Simulation summary

formula	symmetry	functional	average volume per atom [Å³/atom]	experiment
C15H14Br2N2O3	P-1	r2SCAN+rVV10	10.6	-
monoclinic C12H16MgO8	P21/c, no. 14	r2SCAN+rVV10	8.7	-
tetragonal Ca2RhAu	P4/mmm, no. 123	r²SCAN	21.5	-
NbV2Ga2	P4/mbm	r²SCAN	15.1	-
tetragonal Sc4P2SeS	I-4m2, no. 119	r²SCAN	18.9	-
tetragonal Cs2RuBr6	I4/mmm, no. 139	r2SCAN+rVV10	32.9	-
PtS2O6F2	P-3	r2SCAN+rVV10	13.7	-
monoclinic LaMg3Ni2	C2/m, no. 12	r²SCAN	20.2	-
monoclinic C14H8Br2	C2/c, no. 15	r2SCAN+rVV10	11.0	volume 11.50 Å³/atom (223 K, diffraction)
hexagonal RhSn	P63/mmc, no. 194	r²SCAN	19.0	RhSn (P213): volume 16.92 Å³/atom (diffraction)
rhombohedral Y4Ir3Ag	R-3m, no. 166	r²SCAN	20.7	-
orthorhombic Tl4SF2	Cmcm, no. 63	r2SCAN+rVV10	24.2	-
tetragonal Mg5Pt4Sn	P4/mmm, no. 123	r²SCAN	17.0	-
orthorhombic Fr2USe3	Cmcm, no. 63	r2SCAN+rVV10	41.7	-
monoclinic Ba5Nb5O14	P2/m, no. 10	r²SCAN	14.3	-
tetragonal Rh4IrIn5	P4/mmm, no. 123	r²SCAN	16.5	-
monoclinic Rb3TaH8	C2/c, no. 15	r²SCAN	16.0	-
monoclinic SrNi2Te3O8Cl2	P21/c, no. 14	r2SCAN+U+rVV10	16.7	-
orthorhombic Y2Se	Cmcm, no. 63	r2SCAN+rVV10	27.6	-
triclinic Ba11Bi9O30	P-1, no. 2	r²SCAN	16.8	-
B11 ZrAg	-	r²SCAN	20.0	volume 19.85 Å³/atom (diffraction)
orthorhombic CaIrIn2	Pnma, no. 62	r²SCAN	22.4	-
trigonal CrW2O6	P3, no. 143	r2SCAN+U	10.9	-
hexagonal Ca6NiN5	P63/mcm, no. 193	r²SCAN	16.8	-
cubic Ho4Sb3	I-43d, no. 220	r2SCAN+rVV10	26.7	volume 26.67 Å³/atom (diffraction)
monoclinic CsAuAsS3	C2/m, no. 12	r2SCAN+rVV10	28.2	-
PuRhIrGe2	I-4m2	r²SCAN	17.9	-
triclinic Ca2ZrMoO6	P-1, no. 2	r2SCAN+U	12.6	-
monoclinic VSe4At	C2/c, no. 15	r2SCAN+rVV10	28.2	-
monoclinic ScTa2C2	C2/c, no. 15	r²SCAN	13.6	-
tetragonal Ti4VPd3	P4/mmm, no. 123	r²SCAN	15.4	-
tetragonal Ca2CrNbO6	I4/m, no. 87	r2SCAN+U	11.5	-